DFT results

We ran r²SCAN on Ba6AlBiSb (P-6) and found that its atomic volume is 43.8 A^3/atom.

When C24H14N2O2S2 (P21/c) is calculated with r2SCAN+D3(BJ), the atomic volume is 10.0 A^3/atom. When it is measured, the volume is 10.27 Å³/atom (100 K, diffraction).

When Sc5Bi4Te (Immm, no. 71) is calculated with GAM, the atomic volume is 27.9 A^3/atom.

We ran r²SCAN on Sc6Ru4FeCo (P4/mmm, no. 123) (remark: doubtful) and found that its atomic volume is 16.4 A^3/atom.

When Cd6ZnS3Te4 (R3m) is calculated with PBEsol, the atomic volume is 29.1 A^3/atom.

We ran r²SCAN on AgAlGeS4 (I-4) and found that its atomic volume is 22.6 A^3/atom.

We ran r²SCAN on Zr2V2SiGe (I4mm) and found that its atomic volume is 16.6 A^3/atom.

When Na4SrCO (P-6m2) is calculated with PBEsol, the atomic volume is 20.7 A^3/atom.